compound  symmetry  case  theory  remark  largest spin moment on one atom [μB]  experimental value
PtNiF6  R-3  -  BLYP  -  1.619  -
NbCrCa2O6  P2_1/c  -  r²SCAN+rVV10  not the ground state  2.495  -
MnSe  P6_3/mmc  (11-20) surface plane, 5.6 Å film  HSE06  not the ground state  4.391  -
RuLi2Br6  R-3  -  HSE06  -  1.449  -
VKS2O8  R-3  -  r2SCAN  -  1.675  -
Cr2SrK2O8  R-3m  v_O^{0} (2-fold site), 52-atom cell  r²SCAN+rVV10  doubtful: differences from other cells or methods may come from unequal k-meshes, smearings or other settings  1.345  -
AmCl3  P6_3/m  (0001) surface plane, 6.2 Å film  PBEsol+U  -  6.316  -
KMnF3  I4/mcm  -  LDA+U  not the ground state  4.548  KMnF3 (Pnma): ordered moment 4.8 μB (for Mn, 10 K, neutron powder diffraction)
Al3B5N5P3  Cm  neutral Al vacancy (site 3 of 3), 32-atom cell  r²SCAN-L  -  0.153  -
Ba2WO5  Pnma  Ru substituting for W, 1 in 4  r2SCAN  doubtful  1.050  -
Cu4FeSeS3  Cm  -  HSE06  -  3.534  -
Cs2VF6  Fm-3m  Sb substituting for V, 1 in 4  r²SCAN+rVV10  doubtful: the run may have ended in a false, metastable or unconverged electronic or spin state  1.116  -